With DFT-r2SCAN, we obtain for Fe2AlB2 (I41/amd) a compression modulus of 233 GPa. Experiment gives Fe2AlB2 (Cmmm) a bulk modulus of 162.4 GPa (298 K, mechanical resonance).
Calculations on LiGdHg2Cd12S16 (I-42m) with DFT-HSE06 yield a computed band gap Eg of 2.16 eV.
With DFT-r2SCAN, we obtain for LiSr2Co8Al6Si2 (P4/mmm) a surface energy weighted by Wulff facet area fractions of 0.79 J m-2, a percentage of total facet area from the dominant form in the equilibrium morphology of 67 %, an equilibrium morphology flatness of 4.4, an elongation of the Wulff polyhedron of 1 and a 5 nm particle formation energy of -0.302 eV atom⁻¹.
Calculations on Ti8Ga5N4 (P-6m2) with DFT-r2SCAN yield a density of 5.80 g cm⁻³, a ΔE vs. competing phases of 14 meV atom⁻¹, an E_coh of 5.41 eV atom⁻¹ and a DOS(EF) of 0.41 per eV per atom.
Calculations on CsPrF4 (R-3m) (ion: F, by: vacancy, directions: 1) with r2SCAN+rVV10 (on a learned potential's structures, which DFT didn't relax again where its forces were small, with any size correction from that potential's own relaxations) (remark: here with no correction for the supercell's size) yield a diffusion barrier of fluorine vacancies along the easiest route of 0.14 eV.
With DFT-r2SCAN, we obtain for Ca3HfSnO7 (Cc) a density of 5.56 g cm⁻³, a ΔE vs. competing phases of 29 meV atom⁻¹ and an E_coh of 6.07 eV atom⁻¹.
Calculations on 24R-SiC (R3m) with DFT-r2SCAN yield a formation enthalpy of -0.29 eV atom⁻¹. In the lab, SiC (phase not stated) shows a formation enthalpy of -65.3 kJ/mol, or -0.338 eV/atom (298 K).
Calculations on Hf8Ge4Si6SbTe (Amm2) with DFT-r2SCAN yield a surface energy weighted by Wulff facet area fractions of 0.67 J m-2, a percentage of total facet area from the dominant form in the equilibrium morphology of 67 %, an equilibrium morphology flatness of 4.2, an elongation of the Wulff polyhedron of 1.06, an ECS sphericity of 0.66 and a 5 nm particle formation energy of -0.532 eV atom⁻¹.
Calculations on neutral V_Al in Zr3AlC2 MAX phase (Al-rich limit) with DFT-r2SCAN yield an energy of formation of 2.33 eV.
Calculations on MgGeO3 (R3c) with r2SCAN+rVV10 yield a density of 5.12 g cm⁻³, a ΔE vs. competing phases of 65 meV atom⁻¹ and an E_coh of 5.21 eV atom⁻¹. In experiments on MgGeO3 (ilmenite, R-3), the density is 4.97 g/cm³.
With DFT-PBEsol, we obtain for a (332) slab of Zr4NiGe (I422) (nonmagnetic calculation) a vacuum work function of 3.94 eV.
Calculations on Pr3RhTe4 (R3m) with DFT-HSE06 (remark: 4f levels left out) yield a computed minimum direct band gap of 0.58 eV and a computed band-gap energy (incl. SOC) of 0.38 eV.